DFT results

Cu₂Ru₂O₅ (space group Pna2₁) was studied in r²SCAN, where its formation energy from the elements equals -0.8 eV/atom.
The (110) facet of V₆InGa (space group P4/mmm) was studied in r²SCAN, where its specific surface energy equals 2.6 J/m².
Within r²SCAN, AlMo₃N₅ (space group C2/m) is found to have a volume of 10 Å³ per atom.
CaMoO₃ (space group P1̄) was studied in r²SCAN, where its shear modulus of elasticity equals 59 GPa and its tensile modulus equals 157 GPa.
CaMgGe2 (space group P21/m) was studied in r²SCAN, where its formation energy from the elements equals -0.4 eV/atom.
Within r²SCAN, Zr3O (space group R-3c) is found to have a B0 of 139 GPa.
Within r²SCAN, Mn2Nb8O7 (space group I4/mmm) is found to have a magnetization M of 0.0 μB per atom.
When MgAl2O4 (Fd-3m) is measured, the shear modulus is 106 GPa (294 K, impulse excitation of vibration). When MgAl2O4 (spinel, Fd-3m) is measured, the Young's modulus is 240 GPa (ceramic, sintered, about 5% porosity). Within r²SCAN, magnesium aluminum oxide (space group Cmcm) is found to have a shear modulus of elasticity of 134 GPa and a tensile modulus of 334 GPa.
Within r²SCAN, CrTh₄O₈ (space group P4̄) is found to have a formation energy from the elements of -3.8 eV/atom.
Within r2SCAN+U, MgMn₆O₁₂ (space group Cc) is found to have a B0 of 127 GPa.
Within r²SCAN, Ba₃ZrO₅ (space group C2/m) is found to have a volume of 18 Å³ per atom.
Within r²SCAN, BaCoO2 (space group I-42d) is found to have a maximum local magnetic moment of 2.33 μ_B, a saturation magnetic polarisation Js of 0.00 T and an energy of the lowest non-ferromagnetic order relative to the ferromagnetic state of -29 meV per magnetic atom.
Within r²SCAN, CuIrO₃ (space group P1̄) is found to have a magnetization M of 0.0 μB per atom.
Ba2La2NiAs4 (space group P21/c) was studied in PET-MAD, harmonic, on a structure that the potential relaxed and DFT didn't, where its lowest Γ-point optical phonon frequency from a machine-learned potential (negative if imaginary) equals 22 1/cm, its MLIP highest zone-center phonon frequency without the non-analytical correction equals 262 1/cm, its MLIP-predicted frequency of the softest cell-doubling mode (negative for an unstable mode) equals 9 1/cm, its MLIP minimum phonon frequency ω_min (negative if imaginary, otherwise 0) equals 0 1/cm, its maximum phonon frequency (machine-learning potential) equals 262 1/cm and its average vibrational frequency calculated with a machine-learned force field equals 113 1/cm.
In the lab, Ag2WO4 (phase not stated) shows a formation enthalpy of -221.2 kcal/mol, or -1.37 eV/atom (298 K). Within HSE06, silver tungsten oxide (space group P1) is found to have a formation energy from the elements of -1.2 eV/atom.
CoGaNbS₄ (space group P3̄m1) was studied in r2SCAN+rVV10, where its volume equals 18 Å³ per atom.